When platinum diselenide in P3̄m1, No. 164 is calculated with r2SCAN+rVV10, corrected for spin-orbit coupling, the formation energy is -0.43 eV/atom.
We ran rev-vdW-DF2 on orthorhombic sodium tetrafluoroborate and found that its formation energy is -3.03 eV/atom. When it is measured, the formation enthalpy is -1844.7 kJ/mol (298 K).
When ytterbium arsenide in Fm3̄m, No. 225 is calculated with vdW-DF-cx, the volume is 23.4 Å³/atom. Experimentally, it has a volume of 23.12 Å³/atom (diffraction).
When monoclinic gallium(III) sulfide in Cc, No. 9 is calculated with DFT (PBE), the calculated least direct gap is 1.68 eV. In experiments on it, the band gap is 3.4 eV.